r2SCAN+rVV10 gives Ba$_2$BiO$_6$Ru (space group Fm-3m) (remark: not the ground state) a net magnetic moment of 0.3 μB/atom.
HSE06+D3 predicts that C$_8$H$_8$N$_{18}$O$_8$ (space group P-1) (ε$_{biax}$ = -1% in the (001) plane) has a lattice constant a of 7.529 Å, a lattice constant b of 7.885 Å, a lattice constant c of 7.970 Å, a density of 1.860 g/cm³, a mean distance to the nearest neighbour of 1.191 Å and a shortest distance from O to its first shell of neighbours of 1.216 Å. When C8H8N18O8 (P-1) is measured, a = 7.539, b = 7.872, c = 7.974 Å (single crystal, 85 K, single-crystal X-ray diffraction, on the paper's own axes).
r²SCAN gives ordered Ag$_2$Sn$_{0.5}$Si$_{0.5}$STe$_2$ (space group Cm) (ε_[010] = +2.4%, uniaxial) an energy relative to the unstrained cell of 1.408 meV/atom and a uniaxial stress, positive in tension of 0.665 GPa.
r²SCAN predicts that Mg3Pt2In2 (space group R-3m) has a density of 8.574 g/cm³, a mean distance to the nearest neighbour of 2.713 Å, a lattice constant a of 4.632 Å, a lattice constant c of 21.66 Å and a mean distance from the Pt site to its 11 nearest neighbours of 2.912 Å.
PBEsol gives filled skutterudite As$_{12}$LaOs$_4$ (ε_[111] = -2.4%, uniaxial) a calculated band gap of 0.0 eV. In the lab, unstrained As12LaOs4 (filled skutterudite, Im-3) shows a band gap of 0 eV (a metal, no gap).
PBEsol predicts that ordered Cu$_2$NiSi$_{0.5}$Ge$_{0.5}$O$_5$ (space group Cm) (uniaxially strained by +2.25% along [001], zero transverse strain) (remark: doubtful: two programs disagree under PBEsol) has a density of states within about 0.4 eV of the Fermi level of 0.355 states/eV per atom.
r2SCAN+D3(BJ)-ATM gives AsCsNaRb (space group P6$_3$mc) (under 2 GPa) (remark: doubtful) a hole mass (harmonic mean over directions) of 3.452 m_e.
SevenNet-0 (machine-learned potential) gives P$_4$W (space group C2/c) a volume of 16 Å³/atom.
mBEEF predicts that PtSe$_2$Te$_2$Ti (space group Cm) (remark: doubtful: it includes the strain energy of another functional's geometry) has a formation energy of -0.7 eV/atom.
HSE06 gives As$_2$Ba$_2$Mg$_2$O (space group I4/mmm) a calculated band gap of 1.0 eV.
HSE06+BSE gives H$_2$SSr$_2$ (space group P-3m1) (under +6.75% shear between [1-100] and [0001]) a median energy of the optical transitions of 5.713 eV.
CHGNet 0.3.0 (machine-learned potential) gives Ca$_3$Mo$_2$O$_7$ (space group I4/mmm) (remark: without LO-TO splitting) a highest zone-center phonon frequency of 615 cm-1.
rev-vdW-DF2 predicts that HgN$_3$ (space group P2$_1$/c) has a volume of 17 Å³/atom.
HSE06 gives Ni$_5$Rh$_3$ (space group I-4m2) a net magnetic moment of 1.0 μB/atom.
EV93 gives Ce6IrO12 (space group R-3) a net magnetic moment of 0.2 μB/atom.
GLLB-SC gives CaO$_8$Rb$_2$Se$_2$ (space group R-3m) (ε$_{biax}$ = -1.5% in the (0001) plane) a mean electron effective mass of 0.63 m_e.
HSE06 gives FeRh$_2$S$_4$ (space group P-1) (ε_[001] = +2%, uniaxial) a net magnetic moment of 0.0 μB/atom.
HSE06 gives CoFeNi$_4$ (space group P2$_1$/m) a net magnetic moment of 1.4 μB/atom.
B3PW91 gives SrTiO3 (space group Imma) an onset of strong absorption (10 per μm) of 4.250 eV, a reflectance at 589 nm of 15.06 %, a refractive index at 589 nm of 2.268, an extinction coefficient at 589 nm of 0.000, a refractive index at 193 nm of 1.957 and an extinction coefficient at 193 nm of 1.593. As measured, SrTiO3 (Pm-3m) has a refractive index of 2.49 (average index).
PBEsol predicts that LaMgPd (space group P-62m) has a density of states within about 0.2 eV of the Fermi level of 0.703 states/eV per atom.
PET-OMat-S (machine-learned potential) predicts that orthorhombic SnCdTlKS₄ (space group I222) has a volume of 27 Å³/atom.
HSE06 gives N$_5$Ti$_3$VW (space group R3m) a volume of 9 Å³/atom.
r2SCAN+rVV10 predicts that AuBiSn (space group I4mm) has a lattice constant a of 3.400 Å, a lattice constant c of 12.90 Å, a density of 11.69 g/cm³, a mean distance to the nearest neighbour of 3.000 Å and a shortest distance from Au to another atom of 2.928 Å.
optB88-vdW gives Cu$_2$LuO$_2$ScSe$_2$ (space group P4mm) (under 10 GPa) a calculated smallest direct gap of 1.583 eV.
PBEsol gives 8H-SZn ((11-20) biaxial strain, ε$_∥$ = +2.4%, ε$_⊥$ = 0) a hole mass (harmonic mean over directions) of 0.405 m_e, an energy relative to the unstrained cell of 11.24 meV/atom and a mean in-plane stress, positive in tension of 3.973 GPa. In experiments on unstrained SZn (phase not stated), the hole mass is 0.58 m_e (300 K, zincblende and wurtzite not distinguished).
TM predicts that GaMn$_3$Sc$_2$ (space group R-3m) (under 5 GPa) has a calculated band gap of 0.0 eV.
rev-vdW-DF2 predicts that PbS (space group Cmcm) (remark: doubtful) has a mean electron effective mass of 0.17 m_e. As measured, PbS (Fm-3m) has an electron mass of 0.16 m_e (300 K, n-type, 1-17e17 cm-3, apparent Faraday mass assuming spherical energy surfaces, Faraday rotation).
optB86b-vdW predicts that NbPtTaTe$_6$ (space group Cm) (ε$_{biax}$ = +3% in the (001) plane) has a density of states within about 0.2 eV of the Fermi level of 0.299 states/eV per atom.
HSE06 gives Cs$_3$NbO$_2$S$_2$ (space group Imm2) a calculated smallest direct gap of 4.087 eV.
PET-MAD-S 1.6 (machine-learned potential) gives ordered K$_{1.5}$Rb$_{1.5}$H$_2$F (space group C2) a formation energy of -1.1 eV/atom.
vdW-DF-cx gives MgLu2SiSe6 (space group R-3) a calculated band gap of 0.8 eV.
LDA predicts that Sc3RuCo2Ga3 (space group P-62m) has a density of states within about 0.2 eV of the Fermi level of 0.933 states/eV per atom.